Crystal & Symmetry & System & Method & Result & expt. \\
\hline
hexagonal pentatantalum trisilicide & P6$_3$/mcm, No. 193 & - & DFT-PBEsol & DOS within ~0.4 eV of E$_F$ 0.620 states/eV per atom & - \\
γ′-WCo$_3$(111) & - & 8.3 Å film & revPBE & vacuum work function 4.68 eV & - \\
Al2InGaSe4 & - & sheet & HSE06@PBE & computed max. energy gap near E$_F$ 2.793 eV; computed highest occupied to lowest unoccupied eigenvalue gap 2.793 eV & - \\
ZrCuInBi(100) & P4/nmm, No. 129 & 4.2 Å film & optB88-vdW & vacuum work function 4.37 eV & - \\
PdNiSi2 & Pmc21 & (010) surface, 11.7 Å film & DFT-PBE & DOS within ~0.2 eV of E$_F$ 0.476 states/eV per atom & - \\
Pb$_3$ZrTi$_2$O$_9$ & Pmm2, No. 25 & neutral O vacancy (site 5 of 6), 30-atom cell, from the pure elements & MACE-MPA-0+D3(BJ) (machine-learned potential) & formation energy E$_f$ 5.26 eV & - \\
GeSiO$_4$(001) & P2$_1$/c, No. 14 & 9.4 Å film & PET-OMAD-S (machine-learned potential) & E$_{surf}$ 1.78 J m⁻² & - \\
HfMoN$_2$ & P$\bar{6}$m2, No. 187 & - & DFT-PBEsol & frequency of the lowest Γ-point optical mode (negative values denote imaginary frequencies) 155.6 1/cm & - \\
cobalt aluminate (CoAl$_2$O$_4$) & Fd$\bar{3}$m, No. 227 & neutral Co on the Al site, 28-atom cell, from the pure elements & DFT-PBEsol & formation energy E$_f$ 4.74 eV & - \\
PbSnSeTe(11$\bar{2}$0) & R3m, No. 160 & 4.5 Å film & DFT-PBE & computed minimum direct energy gap 1.250 eV & - \\
chromium(III) fluoride (CrF$_3$) & R$\bar{3}$c, No. 167 & substitutional Zn on the Cr site, 25% Zn & optB88-vdW & net spin magnetization integrated over the cell 8 μ_B; largest local magnetic moment (spin contribution) 2.551 μ_B & - \\
CaCd$_2$As$_2$ & P$\bar{3}$m1, No. 164 & - & DFT-PBE & V/N 24.8 Å3/atom & volume = 23.99 Å³/atom (diffraction) \\